Simulation summary

When Al2Ge2O7 in C2/c (compare: mixture) is calculated with DFT-PBEsol, the PBEsol equilibrium volume is 11.55 A^3/atom and the E_form at the PBEsol level is -2.310 eV/atom. In the lab, Al2Ge2O7 (C2/c) shows a volume of 11.39 Å³/atom (diffraction).